We ran GGA-PBEsol on NbWO4 in Cmmm, orthorhombic (-1.6% uniaxial strain along [100]) (remark: doubtful: the average over energy may be far from the value at the Fermi level itself, and can even change the other way) and found that its density of states within about 0.2 eV of the Fermi level is 0.471 states/eV per atom.

We ran WC on NbMo3N4 in P2/m and found that its density of states within about 0.2 eV of the Fermi level is 0.479 states/eV per atom.

We ran r²SCAN on WNbS2Se2 in P3m1, trigonal and found that its density of states within about 0.2 eV of the Fermi level is 0.453 states/eV per atom.

When Ba2BiTaO6 in P4/mmm (on the lattice of Sr2BiTaO6) is calculated with AM05 (remark: doubtful), the density of states within about 0.2 eV of the Fermi level is 0.108 states/eV per atom.

When Mg2Sn in Fm-3m (on the lattice of Mg2Pb) is calculated with vdW-DF-cx, the density of states within about 0.2 eV of the Fermi level is 0.071 states/eV per atom.

We ran GGA-PBE on Ti3Hf2C2N3 in R3m, rhombohedral (-1.2% biaxial strain in the (0001) plane) and found that its density of states within about 0.2 eV of the Fermi level is 0.275 states/eV per atom, its energy relative to the unstrained cell is 5.638 meV/atom and its mean in-plane stress, positive in tension is -6.903 GPa.

We ran PW91 on 1T-VTe2 in P-3m1 and found that its density of states within about 0.2 eV of the Fermi level is 0.695 states/eV per atom, its mean Fermi velocity is 3.192 10⁵ m/s, its spin polarisation near the Fermi level is 0.20 % and its largest spin moment on one atom is 0.652 μB.

We ran LAK on ZrNbTa2Si2 in Amm2, orthorhombic (at 6 GPa) and found that its density of states within about 0.2 eV of the Fermi level is 0.605 states/eV per atom.

We ran GGA-PBEsol on Pt3PdGe2Si2 in Pm, monoclinic (on the lattice of Pt3NiGe2Si2) and found that its density of states within about 0.2 eV of the Fermi level is 0.227 states/eV per atom.

We ran DFT-LDA on CoPbH3 in Cmcm (+2.4% biaxial strain in the (010) plane) and found that its density of states within about 0.2 eV of the Fermi level is 0.397 states/eV per atom, its energy relative to the unstrained cell is 6.596 meV/atom and its mean in-plane stress, positive in tension is 4.218 GPa.

When AsTe in Fm-3m, cubic (+1% biaxial strain in the (111) plane, other dimensions held) is calculated with GGA-PBE (remark: doubtful), the density of states within about 0.2 eV of the Fermi level is 0.589 states/eV per atom and the mean Fermi velocity is 14.07 10⁵ m/s.

We ran GGA-PBE on LaMnFeGe2 in I-4m2 (+4.5% uniaxial strain along [110], other dimensions held) and found that its density of states within about 0.2 eV of the Fermi level is 1.057 states/eV per atom, its spin polarisation near the Fermi level is -8.93 %, its largest spin moment on one atom is 2.673 μB, its energy relative to the unstrained cell is 43.84 meV/atom and its uniaxial stress, positive in tension is 6.604 GPa.

When antiperovskite Fe3ZnC is calculated with LAK, the density of states within about 0.2 eV of the Fermi level is 0.681 states/eV per atom, the spin polarisation near the Fermi level is -59.35 % and the largest spin moment on one atom is 2.530 μB.

We ran SCAN on HfMoN2 in P-6m2, hexagonal and found that its density of states within about 0.2 eV of the Fermi level is 0.552 states/eV per atom and its mean Fermi velocity is 2.953 10⁵ m/s.

We ran PW91 on Pt2Au2CdGe in P-6m2 and found that its density of states within about 0.2 eV of the Fermi level is 0.395 states/eV per atom.

We ran GGA-PBEsol on Cr3Si-type Nb3Rh (+1.6% biaxial strain in the (001) plane, other dimensions held) and found that its density of states within about 0.2 eV of the Fermi level is 0.768 states/eV per atom, its energy relative to the unstrained cell is 12.02 meV/atom and its mean in-plane stress, positive in tension is 7.894 GPa.

When TmCo2Si2 in I4/mmm is calculated with SCAN, the density of states within about 0.2 eV of the Fermi level is 0.778 states/eV per atom, the spin polarisation near the Fermi level is -49.89 % and the largest spin moment on one atom is 1.759 μB.

When L10 NiFe in P4/mmm (-1.5% uniaxial strain along [001]) is calculated with WC, the density of states within about 0.2 eV of the Fermi level is 0.655 states/eV per atom, the mean Fermi velocity is 4.522 10⁵ m/s, the spin polarisation near the Fermi level is -43.49 % and the largest spin moment on one atom is 2.609 μB. As measured, unstrained Fe0.5Ni0.5 (alloy, Fm-3m) has an ordered moment of 2.54 μB (single crystal, for Fe, 300 K, disordered, neutron scattering).

When iron platinum (FePt) in P-6m2, hexagonal is calculated with r²SCAN, the density of states within about 0.2 eV of the Fermi level is 0.818 states/eV per atom, the mean Fermi velocity is 3.940 10⁵ m/s, the spin polarisation near the Fermi level is -60.76 % and the largest spin moment on one atom is 3.052 μB. Experiment gives FePt (P4/mmm) an ordered moment of 2.8 μB (for Fe).

When PtAgCuAl in Pmmm (at 6 GPa) is calculated with GGA-PBEsol, the density of states within about 0.2 eV of the Fermi level is 0.361 states/eV per atom and the mean Fermi velocity is 7.143 10⁵ m/s.

When RbCuAlN2 in P-4m2, tetragonal (+1.5% biaxial strain in the (001) plane, other dimensions held) is calculated with DFT-LDA, the density of states within about 0.2 eV of the Fermi level is 0.603 states/eV per atom.

When L12 NbRu3 in Pm-3m, cubic (at 7.5 GPa) is calculated with GGA-PBE, the density of states within about 0.2 eV of the Fermi level is 1.045 states/eV per atom and the mean Fermi velocity is 5.175 10⁵ m/s.

When antiperovskite MnFe3N (-3% uniaxial strain along [110], other dimensions held) is calculated with GGA-PBEsol (remark: doubtful), the density of states within about 0.2 eV of the Fermi level is 1.039 states/eV per atom, the spin polarisation near the Fermi level is 17.19 %, the largest spin moment on one atom is 3.559 μB, the energy relative to the unstrained cell is -31.00 meV/atom and the uniaxial stress, positive in tension is 0.986 GPa.

We ran rev-vdW-DF2 on Sr2TiRuO6 in I4/m (-1.2% biaxial strain in the (001) plane) and found that its density of states within about 0.2 eV of the Fermi level is 0.275 states/eV per atom, its spin polarisation near the Fermi level is -66.56 % and its largest spin moment on one atom is 1.369 μB.